First-principles data

Crystal  Space group  Case  experiment  Method  Calculated band gap [eV]
Al3InAsSb3  Pm  -  -  HSE06 hybrid DFT  0.84
SrAuSbTe3  P21/m  (010) surface, 8.8 Å film  -  HSE06 hybrid DFT  1.38
Al6Ni3Pt (11-20) surface  P3m1  6.1 Å thick layer  -  r2SCAN meta-GGA  0.00
BaH2TeO2F4  Pmn21  (100) surface, 8.2 Å film  bulk BaH2TeO2F4 (Pmn21): optical gap = 5.9 eV  HISS  7.04
Ga2AuPd5Sr2  P4mm  -  -  r2SCAN meta-GGA  0.00
Rb2NiSb2  -  (100) film, about 7 Å thick (on the ordered crystal's own axes), with P for the outermost Sb  -  DFT-LDA  0.75
SnAg5Mg4  P4/mmm  -  -  DFT (PBEsol)  0.00
NaLiNb2Se4  P-3m1  (10-10) surface, 9.1 Å film  -  r2SCAN meta-GGA  0.00
Cr2Rh3Zn  P4/mmm  (101) surface, 5.7 Å film  -  HSE12s  0.00
Cd5S3SeTe  Imm2  (010) surface, 4.3 Å film  -  HSE06 hybrid DFT  2.32
CuLi4NCl2  Immm  -  -  HSEsol  2.37
SnZnSc (010) surface  Pnma  8.6 Å thick layer  -  r2SCAN+D3(BJ)-ATM  0.00
AuNiPdTi (100) surface  I-4m2  11.5 Å thick layer  -  DFT (PBEsol)  0.00
Zr2PbSrSe6  Pmn21  -  -  sX-LDA  0.87
Sn2Pd4La (001) surface  P42/mnm  4.2 Å thick layer  -  HSE06 hybrid DFT  0.00
Co6Nb2Ta5  R-3m  -  -  HSE03  0.00
ZnCsAs (010) surface  C2/m  8.3 Å thick layer  -  r2SCAN+SOC  1.09
Ag2AlTe3  Cc  (010) surface, 13.3 Å film  -  r2SCAN meta-GGA  0.00
In4BaGe2  P42/mnm  -  -  optB88-vdW  0.00
geikielite (TiMgO3)  -  (10-11) face, 8.3 Å thick layer  bulk TiMgO3 (geikielite, R-3): band gap = 3.7 eV  HISS  5.86
Ba4Mg3ZnGe4  Imm2  -  -  r2SCAN meta-GGA  0.00
CuFe2ZrHf  Cc  -  -  r2SCAN+rVV10  0.00
RhNbO4  I41md  -  -  HSE06 hybrid DFT  2.54
BiAgCa  Cmc21  -  -  DFT (PBEsol)  0.00